DFT results

monoclinic In₄TeS₃ (space group C2/m), Cm-ordered, unlike-pair fraction 0%
functional: r2SCAN
volume per atom: 26.9 Å³ per atom

monoclinic hafnium vanadium nitride HfV₂N₃ (space group P2₁/m)
functional: HSE06
volume per atom: 9.7 Å³ per atom

tetragonal lead mercury zinc telluride PbHg₂ZnTe₄ (space group I4̄)
functional: r2SCAN
volume per atom: 36.4 Å³ per atom

Cs2SnF4I2 (space group I4/mmm)
functional: r2SCAN
volume per atom: 29.7 Å³ per atom

tetragonal SrCuSeF (space group P4/nmm), (001)-plane biaxial strain: +1.5%
functional: LDA
volume per atom: 17.1 Å³ per atom
experiment: unstrained SrCuSeF (P4/nmm): volume 18.25 Å³/atom (diffraction)

orthorhombic copper vanadium selenide Cu₃VSe₄ (space group Pmn2₁)
functional: PBEsol
volume per atom: 20.4 Å³ per atom

monoclinic intermetallic Y₃Cd₄Al₂ (space group C2/m)
functional: PBEsol
volume per atom: 22.5 Å³ per atom

orthorhombic Pb₃Zn₂Se₂Te₃ (space group Immm)
functional: PBEsol
volume per atom: 27.5 Å³ per atom

AgBGeSe4 (space group I-4)
functional: MACE-MPA-0+D3(BJ) (machine-learned potential)
volume per atom: 22.7 Å³ per atom

WAu5 (space group P-62m)
functional: PET-OMat-S (machine-learned potential)
volume per atom: 17.4 Å³ per atom

monoclinic intermetallic Fe₂Pt₅Ni₃ (space group C2/m), -1% strain applied along the [010] axis
functional: PBEsol
volume per atom: 13.1 Å³ per atom

trigonal hafnium tantalum tin sulfide HfTaSnS₆ (space group P3m1)
functional: rev-vdW-DF2
volume per atom: 21.3 Å³ per atom

Zr4Rh4SbAs3 (space group P-43m), -0.75% uniaxial strain along [001]
functional: HSE06
volume per atom: 18.9 Å³ per atom

Sc2LiAgS4 (space group Ima2)
functional: PBEsol
volume per atom: 18.2 Å³ per atom

hexagonal intermetallic TaCu₃Al₂ (space group P6₃/mmc)
functional: SOGGA11
volume per atom: 14.6 Å³ per atom

tetragonal cadmium mercury zinc sulfide CdHgZn₂S₄ (space group I4̄2m)
functional: PET-MAD-S 1.6 (machine-learned potential)
volume per atom: 22.5 Å³ per atom